| compound | symmetry | system | method | remark | result | measured |
|---|---|---|---|---|---|---|
| inverse perovskite Ba3GeO | Pnma, #62 | (121) facet | r2SCAN meta-GGA | perhaps lowered by a distortion | E_surf 0.48 J m⁻² | - |
| Sc3CuSi2 | Pnma, #62 | - | r2SCAN+rVV10 | - | calculated Eg 0.00 eV | - |
| TiVC2 | R-3m, #166 | (10-14) facet | r2SCAN meta-GGA | - | work function φ 4.11 eV | - |
| Sr2HfO4 | P42/ncm, #138 | (100) facet | r2SCAN meta-GGA | - | E_surf 1.13 J m⁻² | - |
| Mn2Fe3Si | I41/amd, #141 | - | r2SCAN meta-GGA | - | total magnetic moment per atom 0.00 μB per atom | - |
| Mg2ZrSn | P4/mmm, #123 | - | r2SCAN meta-GGA | the magnetic order is undecided | largest atom-resolved magnetic moment 0.21 μ_B; μ0M 0.00 T; abs(P(EF)) 0.00 %; magnetic energy difference ΔE = E_other − EFM (lowest-energy other order) -1 meV per magnetic atom | - |
| Cu2FeO4 | Imma, #74 | - | Boltzmann equation in r2SCAN+U | without scattering by spins | r2SCAN+U Boltzmann-transport phonon thermal conductivity anisotropy factor (highest/lowest direction) at T = 300 K 1.18; smallest principal value of the lattice thermal conductivity tensor at 300 K from the Boltzmann transport equation with r²SCAN+U 5.27 W/(m·K); average lattice thermal conductivity at 300 K (r2SCAN+U) 5.60 W/(m·K) | - |
| In2SiO5 | I41/amd | - | r2SCAN meta-GGA | - | total magnetic moment per atom 0.00 μB per atom | - |
| Li2ZnF4 | Imma, #74 | - | r2SCAN meta-GGA | - | heat of formation -2.92 eV per atom | - |
| ScMn6Sn6 | P6/mmm, #191 | - | r2SCAN meta-GGA | - | rigidity modulus 50 GPa; E-modulus 119 GPa | - |
| MgC4N2H4Cl2 | Cmmm, #65 | - | r2SCAN meta-GGA | - | reflectance at a wavelength of 58.4 nm from time-dependent density functional theory 7.69 %; reflectance at a wavelength of 30.4 nm from time-dependent density functional theory 0.49 %; attenuation length at a wavelength of 58.4 nm from time-dependent DFT 10.5 nm; attenuation length at a wavelength of 30.4 nm from time-dependent DFT 50.9 nm | - |
| ZnSnSbP | Cc | temperature: 300, mass of: Sn, mass: 28.1 | Boltzmann equation in r2SCAN, with Sn's mass set to 28.1 | - | directionally averaged κL at 300 K from the r2SCAN phonon BTE with one element's mass altered 12.48 W/(m·K); largest eigenvalue of κ_lat (r2SCAN, phonon BTE, T = 300 K, one element's mass altered) 13.25 W/(m·K); κ_lat along the lowest-conductivity axis (T = 300 K, BTE, r²SCAN, mass of one atomic species changed) 11.43 W/(m·K); ratio of maximum to minimum directional lattice thermal conductivity at 300 K from the Boltzmann transport equation with r2SCAN and an altered atomic mass for one element 1.16; direction-averaged κL at 300 K without isotope scattering (r2SCAN phonon BTE, modified atomic mass for one element) 12.79 W/(m·K); mean phonon Γ/ω at 300 K (r2SCAN BTE, atomic mass of one species altered) 0.87 % | - |
| TlAg4Se3 | P4/mmm | - | r2SCAN+rVV10 | - | width of the hyperbolic energy window 0.00 eV; metric chroma (C*) 6; lightness L* 62; CIELAB a* 1; b* color value (+ yellow, − blue) 6; minimum plasma energy over polarizations 1.34 eV | - |
| Ti2AlSi3 | Amm2, #38 | wavelength: 300, thickness: 10 | DFT (PBEsol) | - | minimum plasma energy over polarizations 2.67 eV; middle principal plasma frequency normalised by the highest 0.70; reflectivity at 300 nm 51 %; plasmonic FOM (−Re ε/Im ε) at 300 nm 0.00; lightness L* 77; CIELAB a* 0.00 | - |
| wurtz-stannite Ag2CdSiS4 | - | - | HSE06, on the structure from r2SCAN | - | electronic contribution to the relative permittivity at the HSE06 level 5.37 | - |
| pyrite-type ZnSe2 | Pa-3, #205 | - | DD-r2SCANH with spin-orbit coupling | - | calculated Eg 1.68 eV | - |
| ErNiSb2 | P4/nmm, #129 | - | r2SCAN meta-GGA | - | heat of formation -0.72 eV per atom | - |
| Ga2SiTe | P-4m2 | (112) surface | r2SCAN meta-GGA | - | E_surf 0.67 J m⁻² | - |
| pyrochlore Sc2Ge2O7 | - | - | r2SCAN meta-GGA | - | calculated Eg 4.26 eV | - |
| LiAlS2 | Pna21, #33 | - | r2SCAN meta-GGA | - | lattice thermal conductivity along the a axis at 300 K from the Boltzmann transport equation with r2SCAN 16.57 W/(m·K); b-axis κl at T = 300 K obtained by solving the BTE with the r²SCAN functional 15.63 W/(m·K); κL,c(300 K) from DFT (r2SCAN) + phonon BTE 18.48 W/(m·K); phonon mean free path at which the normalized cumulative κL reaches 0.5 (BTE with r2SCAN, T = 300 K) 143.2 nm; κL (avg., isotopically pure, 300 K, r2SCAN-BTE) 17.11 W/(m·K); relative weight of four-phonon processes in the scattering of heat-conducting phonons at 300 K (r2SCAN Boltzmann transport) 11.0 % | - |
| sudovikovite (PtSe2) | - | - | r2SCAN+rVV10 | - | volume 21.3 Å³/atom | volume = 20.18 Å³/atom (diffraction) |
| ScHf3N | P3m1, #156 | - | r2SCAN meta-GGA | - | calculated Eg 0.00 eV | - |
| BaCrTeO6 | C2 | - | r2SCAN+U | - | rigidity modulus 38 GPa; E-modulus 101 GPa | - |
| ZnZrNb2O8 | P2, #3 | (110) facet | r2SCAN meta-GGA | - | E_surf 1.35 J m⁻² | - |